Calculated properties

Gd$_{3}$HfO$_{5}$N (space group Cmc2$_{1}$) | DFT (r2SCAN) | volume per atom: 14.4 Å³/atom
Al$_{2}$Te$_{3}$ (space group Cc) | hybrid DFT (HSE06) | volume per atom: 32.4 Å³/atom
CsB$_{2}$C$_{4}$N (space group Amm2) | r2SCAN+rVV10 | volume per atom: 14.6 Å³/atom
Mg2HgSe3 (space group Cc) | r2SCAN+rVV10 | volume per atom: 26.9 Å³/atom
Ba$_{3}$SnS$_{5}$ (space group I4/mcm) | DFT (r2SCAN) | volume per atom: 28.9 Å³/atom
CsNi$_{3}$In$_{5}$ (space group P6/mmm) | r2SCAN+rVV10 | volume per atom: 25.4 Å³/atom
GdY$_{2}$In$_{3}$O$_{9}$ (space group P6$_{3}$cm) | DFT (r2SCAN) | volume per atom: 14.1 Å³/atom
Hf$_{3}$VC$_{3}$N (space group I4$_{1}$32) | DFT (r2SCAN) | volume per atom: 11.5 Å³/atom
TiZn$_{2}$Ga (space group P4/mmm), spin polarisation off | DFT (r2SCAN) | volume per atom: 14.7 Å³/atom
Y$_{8}$Rh$_{3}$Pd$_{21}$ (space group P$\bar{6}$m2) | DFT (r2SCAN) | volume per atom: 17.1 Å³/atom
Pt$_{4}$Cu$_{3}$Sb (space group R$\bar{3}$m) | DFT (r2SCAN) | volume per atom: 14.8 Å³/atom
Fe2P-type Pt$_{2}$Ge, spin polarisation off | DFT (r2SCAN) | volume per atom: 15.5 Å³/atom
Sr$_{4}$Pb$_{4}$FeAl$_{3}$V$_{4}$O$_{24}$ (space group P$\bar{4}$3m) | DFT (r2SCAN) | volume per atom: 11.2 Å³/atom
Cr3Sn4Sb3O20 (space group Cmm2) | DFT (r2SCAN) | volume per atom: 11.3 Å³/atom
Ti$_{2}$TaB$_{6}$ (space group P6/mmm) | DFT (r2SCAN) | volume per atom: 8.7 Å³/atom
CaAs$_{2}$O$_{6}$ (space group Pbcn) | hybrid DFT (HSE06) | volume per atom: 15.3 Å³/atom
FeAl$_{2}$Te$_{4}$ (space group I$\bar{4}$) | DFT (r2SCAN) | volume per atom: 31.3 Å³/atom
tetragonal Nb$_{3}$Si | DFT (r2SCAN) | volume per atom: 17.0 Å³/atom; vs observed: volume 16.95 Å³/atom (diffraction)
NaSrPaZrO$_{6}$ (space group P2$_{1}$) | DFT (r2SCAN) | volume per atom: 14.3 Å³/atom
BaZn2(AsO4)2 (space group C2/c) | DFT (r2SCAN) | volume per atom: 16.0 Å³/atom; vs observed: BaZn2(AsO4)2 (P21/c): volume 15.90 Å³/atom (diffraction)
Sr$_{2}$TiGeO$_{6}$ (space group Fm$\bar{3}$m) | hybrid DFT (HSE06) | volume per atom: 11.3 Å³/atom
SrCu$_{3}$O$_{4}$ (space group Pm$\bar{3}$n) | r2SCAN+U | volume per atom: 11.4 Å³/atom
KMg$_{3}$Ti$_{2}$Sb$_{3}$O$_{15}$ (space group P$\bar{3}$) | r2SCAN+rVV10 | volume per atom: 11.6 Å³/atom
Ag$_{12}$Cu$_{4}$SbBr$_{15}$ (space group Fmm2) | DFT (r2SCAN) | volume per atom: 28.4 Å³/atom